Calculated properties

ordered Si0.125Ge0.875 (space group P-4m2, no. 115); MACE-MPA-0 (machine-learned potential); average volume per atom: 22.9 Å³ per atom
Rb2MnCl6 (space group Fm-3m, no. 225), FM configuration; PBEsol+U; average volume per atom: 26.3 Å³ per atom; vs experimental value: Rb2MnCl6 (Fm-3m): volume 26.45 Å³/atom (diffraction)
Cu2Co2In3Sn (space group Pmm2, no. 25); MACE-MPA-0 (machine-learned potential); average volume per atom: 17.5 Å³ per atom
Ti4CrC2N3 (space group R3m, no. 160); GGA-PBEsol; average volume per atom: 9.4 Å³ per atom
PtV2Se6 (space group C2/m, no. 12), without spin polarization; r2SCAN+D3(BJ); average volume per atom: 20.1 Å³ per atom
ZrTiSnS6 (space group R3, no. 146), +1% equibiaxial strain in (0001); HSE06+D3; average volume per atom: 22.5 Å³ per atom
Al4NP2As (space group P3m1); GGA-PBEsol; average volume per atom: 18.3 Å³ per atom
titanium orthosilicate (space group Cmmm, no. 65); HSE; average volume per atom: 9.0 Å³ per atom